Calculated properties

| Crystal | Space group | Method | Volume [Å³/atom] | expt. |
|---|---|---|---|---|
| KInTe2 | #119 | DFT-PBEsol | 35.5 | KInTe2 (I4/mcm): volume 33.53 Å³/atom (diffraction) |